Task: estimate the SOGGA result for AlB2-type HfB2 in P6/mmm (-1% uniaxial strain along [1-100]).
Answer: electronic DOS in a window of about ±0.2 eV centered on the Fermi energy 0.091 states/eV per atom, energy relative to the unstrained structure 1.864 meV/atom and applied uniaxial stress (σ > 0 for tension) -6.156 GPa

Q: What does HSE06 give for YAcNa2TeS3 in Pm, #6 (remark: doubtful)?
A: The m_h* (harmonic average over directions) is 0.603 m_e.

Task: estimate the PBEsol+SOC result for D019 SnNi3.
Answer: electronic DOS in a window of about ±0.2 eV centered on the Fermi energy 0.584 states/eV per atom

Q: What does PBEsol give for AlB2-type CaSi2 in P6/mmm?
A: The calculated band gap is 0.00 eV.
Experimentally, CaSi2 (3-layer polytype, R-3m) has a band gap of 0 eV (metallic, no gap).